First-principles data

Task: estimate the PET-MAD-S 1.6 (machine-learned potential) result for Cu₂CdSiSeTe₃ [Cm, No. 8] (uniaxial strain ε = -1% along [100]) (remark: without LO-TO splitting).
Answer: highest phonon wavenumber at q = 0 (without LO–TO splitting) 363 cm⁻¹

Task: estimate the mBEEF result for GaAlO₂ [R-3m, No. 166] (uniaxial strain ε = +2.4% along [1-100]).
Answer: DOS within ~0.2 eV of EF 0.032 states/eV per atom, energy difference ΔE with respect to the unstrained lattice 6.464 meV per atom and stress along the uniaxial loading direction (positive for tension) 7.792 GPa

Task: estimate the r2SCAN result for MoAs₂ [P-6m2, No. 187].
Answer: cell volume per atom 19.0 Å^3/atom
Experimentally, MoAs2 (C2) has a volume of 16.77 Å³/atom (diffraction).

Q: What does HLE17 give for In₅Al₃As₈ [R3m, No. 160]?
A: The calculated electronic band gap is 0.40 eV.

Task: estimate the PBEsol result for SrCdO₂ [P4/mmm, No. 123].
Answer: DOS within ~0.2 eV of EF 0.081 states/eV per atom

Q: What does BLYP give for Y₈Ru₂CoNi [P422, No. 89]?
A: The DOS within ~0.4 eV of EF is 1.125 states/eV per atom and the enthalpy of mixing ΔH_mix from the I422 end members Y₄RuCo and Y₄RuNi is -1.554 meV per atom.

Q: What does PBEsol give for KNaLi₂Be₄Sb₂P₂ [Cm, No. 8]?
A: The ΔHf is -0.32 eV per atom.

Task: estimate the PBEsol result for Ta₂V₂CN [Pm, No. 6].
Answer: B0 258 GPa

Task: estimate the PET-MAD-S 1.6 (machine-learned potential) result for MgZnHg₄Se₄Te₂ [Cm, No. 8] (remark: without LO-TO splitting).
Answer: highest phonon wavenumber at q = 0 (without LO–TO splitting) 265 cm⁻¹

Q: What does r2SCAN give for HfSi [Cmcm, No. 63]?
A: The lowest zone-center optical phonon frequency (negative if imaginary) is 117.9 cm⁻¹.

Task: estimate the r2SCAN result for HfNb₂ [P-62m, No. 189].
Answer: ΔHf 0.27 eV per atom

Q: What does PET-MAD-S 1.6 (machine-learned potential) give for MgSnTe [F-43m, No. 216] (remark: without LO-TO splitting)?
A: The highest phonon wavenumber at q = 0 (without LO–TO splitting) is 94 cm⁻¹.